formula  symmetry  system  experiment  method  remark  result
(0001)-oriented SnGeTe₂ surface  R-3m  half a layer of Ge termination above Te, from the bulk band edges  -  r2SCAN+rVV10  -  ionization potential 4.21 eV
GeSe2  Fdd2  F on Se's site, site 16b at 0.06 0.13 0.67  -  r2SCAN+rVV10 with HSE06 band edges  -  emission width at 300 K (hole capture at charge 0) 0.46 eV
Ag2InBSe4  I-4  Se vacancy, in the growth that favours it most  -  r2SCAN with HSE06 band edges  further charges may be stable  formation energy with Fermi level in mid gap 1.59 eV
beta-Si₃N₄  P6₃/m  gallium at the silicon position (GaSi)  -  HSE06  further charges may be stable  zero phonon line (electron capture at charge 0) 5.08 eV; relaxation energy (electron capture at charge 0) 0.86 eV; mean phonon energy (electron capture at charge 0) 87 meV; lower bound on the Huang Rhys factor (electron capture at charge 0) 9.9; classical barrier to nonradiative capture (electron capture at charge 0) 5.15 eV; emission peak if radiative (electron capture at charge 0) 4.22 eV
heidornite (Na₂Ca₃B₅O₈(SO₄)₂(OH)₂Cl)  -  vacant oxygen site (VO), Wyckoff position 8f (0.22, 0.03, 0.39), at the chemical potential limit most favorable to the defect  -  r2SCAN with HSE06 band edges  further charges may be stable  formation energy with Fermi level at valence band top (charge +2) -3.42 eV; formation energy with Fermi level at valence band top (charge 0) 2.11 eV
LaAu₃F₁₂  R-3c  -  volume 16.44 Å³/atom (diffraction)  r2SCAN  -  volume 16.6 Å³ per atom
(100)-oriented Co₂FeAl surface  P4/mmm  half a layer of Co termination above FeAl  -  r2SCAN  -  outer atoms move out from slab middle (Co) 0.02 Å
ZrPd2Pt5  I4/mmm  (001) surface, ending in Pd over Pd  -  r2SCAN  -  work function 5.04 eV